{"formula": "ZrAuGe2", "sg": "P4/mmm, No. 123", "xc": "r2SCAN", "lattice parameter along the a axis [Å]": 4.339, "cell parameter along the c axis [Å]": 3.793, "density ρ [g/cc]": 10.08, "mean distance to the closest neighbouring atom [Å]": 2.882}
{"formula": "ZnTe", "sg": "P6422, No. 181", "xc": "HSE06", "lattice parameter along the a axis [Å]": 4.313, "cell parameter along the c axis [Å]": 9.730, "density ρ [g/cc]": 6.133, "mean distance to the closest neighbouring atom [Å]": 2.698, "minimum distance from Te to its nearest neighbors [Å]": 2.698, "maximum distance from Te to its first-shell neighbors [Å]": 2.698, "experiment": "ZnTe (cubic, F-43m): density = 5.67 g/cm³ (single crystal)"}
{"formula": "VNO2F6", "sg": "Cmmm, No. 65", "case": "1 GPa", "xc": "r2SCAN+D3(BJ)", "lattice parameter along the a axis [Å]": 6.667, "cell parameter along the c axis [Å]": 5.373, "density ρ [g/cc]": 2.984, "mean distance to the closest neighbouring atom [Å]": 1.578}
{"formula": "rock-salt CaO", "sg": "Fm-3m", "case": "-2% biaxial strain in the (111) plane", "xc": "r2SCAN", "lattice parameter along the a axis [Å]": 4.764, "density ρ [g/cc]": 3.446, "mean distance to the closest neighbouring atom [Å]": 2.382, "minimum distance from Ca to its nearest neighbors [Å]": 2.382, "maximum distance from Ca to its first-shell neighbors [Å]": 2.382, "strain perpendicular to the (111) plane [%]": 1.170, "experiment": "unstrained CaO (Fm-3m): a = 4.81 Å (powder, X-ray diffraction); unstrained CaO (lime, cubic, Fm-3m): density = 3.3 g/cm³"}